Benchmark for Er2Ti3Si4 (P41212)

Volume. Calculations give 17.55 Å³/atom with r2SCAN meta-GGA. Measurements give 17.21 Å³/atom (diffraction).